Computed values

monoclinic Cl3 Ga1 I2 Na4 in No. 8 by r²SCAN → average volume per atom 27.6 Å³ per atom
monoclinic ordered CsK$_{0.5}$Rb$_{0.5}$PtC$_{2}$ in No. 8 by HSE06 → calculated electronic band gap 1.91 eV
orthorhombic O3 Sc1 Y1 in No. 74 by r2SCAN+D3(BJ)-ATM → enthalpy of formation -3.84 eV per atom
full-Heusler ScCo$_{2}$Sn, pressure: 5 GPa by HSE06 (remark: doubtful) → average volume per atom 15.5 Å³ per atom [experiment: ScCo2Sn (Fm-3m) at ambient pressure: volume 14.81 Å³/atom (diffraction)]
tetragonal Au1 Ir2 Zn3 in No. 123 by PET-OMAD-S (machine-learned potential) → average volume per atom 13.9 Å³ per atom
rhombohedral Ag1 F2 Rb1 in No. 166 by PET-MAD-S 1.6+D3(BJ) (machine-learned potential) → average volume per atom 23.7 Å³ per atom
Sr4Ti3O10 in I4/mmm, +1.6% biaxial strain in the (110) plane by r²SCAN → average volume per atom 12.9 Å³ per atom
rhombohedral Hf1 In2 Mg1 O6 in No. 146 by r²SCAN → ρ 7.262 g/cm^3, mean nearest-neighbour distance 2.067 Å, a 5.390 Å, c-axis length 14.41 Å, mean nearest-neighbour (NN) distance of indium for a coordination number of 6 2.197 Å